First-principles data

In experiments on BaMnO3 (P63/mmc), the ordered moment is 1.31 μB (for Mn, 1.7 K, neutron powder diffraction).
Q: What does SCAN give for hexagonal BaMnO3 [P63mc]?
A: The maximum local spin moment is 2.678 μB.

Q: What does rev-vdW-DF2 give for W3MoSe5Te3 [P3m1] (remark: doubtful)?
A: The direction-averaged hole mass m_h (harmonic mean) is 1.255 m₀.

Task: estimate the PBE result for Mn6FeNi7 [P4/mmm] (-4.5% biaxial strain in the (001) plane) (remark: doubtful).
Answer: E_strain -1.463 meV per atom

Q: What does PBE give for trigonal TiWC [P3m1]?
A: The atomic volume is 12.6 Å³ per atom.

Task: estimate the r2SCAN result for Sc2InN3 [C2/m] (C2/m order with 50% unlike pairs).
Answer: atomic volume 11.9 Å³ per atom

Measurements on unstrained BaZr0.5Sn0.5O3 (alloy, Pm-3m) find a band gap of 4.2 eV (UV-vis diffuse reflectance at room temperature).
Q: What does PBEsol give for tetragonal Ba2ZrSnO6 [P4/mmm] (lattice parameters set to Ba2TiSnO6 values)?
A: The theoretical direct band gap is 4.524 eV.

Task: estimate the PBEsol result for a sheet of SnTe (-1.5% uniaxial strain in its plane, at right angles to a shortest lattice vector) (remark: doubtful: the k-points may have missed a band edge, or a crossing of bands).
Answer: CBM depth below vacuum 3.48 eV

Experimentally, SnO2 (Pbcn) has a bulk modulus of 199 GPa (powder, X-ray diffraction in a diamond anvil cell).
Task: estimate the PET-OMat-S (machine-learned potential) result for α-PbO2-type SnO2.
Answer: B_0 167 GPa

Task: estimate the GLLB-SC result for trigonal HfSn3S2Se6 [P3m1].
Answer: theoretical E_gap 1.24 eV

Task: estimate the rev-vdW-DF2 result for monoclinic PdSeS [P21/c].
Answer: minimum first-shell coordination distance d_min of S 2.131 Å and distance from S to its farthest first-shell neighbor 2.374 Å

Task: estimate the PBEsol result for tetragonal Pt3Cu2Hg3 [P4mm] (+0.5% equibiaxial strain in (001)).
Answer: density of states N(E) averaged over approximately E_F ± 0.2 eV 0.350 states/eV per atom, E_strain 0.145 meV per atom and half-trace of the in-plane stress tensor (compression negative) 0.551 GPa

Q: What does SCAN give for cubic MnFeAuAl [F-43m] (lattice parameters set to MnFeNiAl values)?
A: The density of states N(E) averaged over approximately E_F ± 0.2 eV is 0.312 states/eV per atom, the mean magnitude of the group velocity on the Fermi surface is 5.443 10⁵ m/s, the spin polarisation near the Fermi level is 64.32 % and the maximum local spin moment is 3.165 μB.

Q: What does PBEsol give for a 2D form of SnPtSe4?
A: The ionization potential (IP) is 5.94 eV.

Experiment gives GaP (F-43m) an electron mass of 0.25 m_e (n-type, cyclotron mass, B along [100], pulsed-field cyclotron resonance).
Q: What does PBEsol give for zinc-blende GaP [F-43m]?
A: The average electron effective mass is 0.31 m₀.

In experiments on unstrained MgO (periclase, Fm-3m), the density is 3.6 g/cm³ (specific gravity).
Q: What does PBE give for MgO [Fm-3m] (-1.6% biaxial strain in the (001) plane)?
A: The mass per unit volume is 3.570 g cm⁻³, the mean NN distance is 2.089 Å, the minimum first-shell coordination distance d_min of Mg is 2.089 Å, the distance from Mg to its farthest first-shell neighbor is 2.147 Å and the relative change in the (001) interplanar spacing is 1.109 %.

Measurements on FePt (P4/mmm) find a density of 15.5 g/cm³ (equiatomic permanent-magnet alloy).
Q: What does PBEsol give for FePt [Imm2]?
A: The lattice parameter along the a axis is 3.773 Å, the lattice constant b is 3.779 Å, the c lattice constant is 15.08 Å, the mass per unit volume is 15.51 g cm⁻³, the mean NN distance is 2.624 Å and the minimum first-shell coordination distance d_min of Pt is 2.600 Å.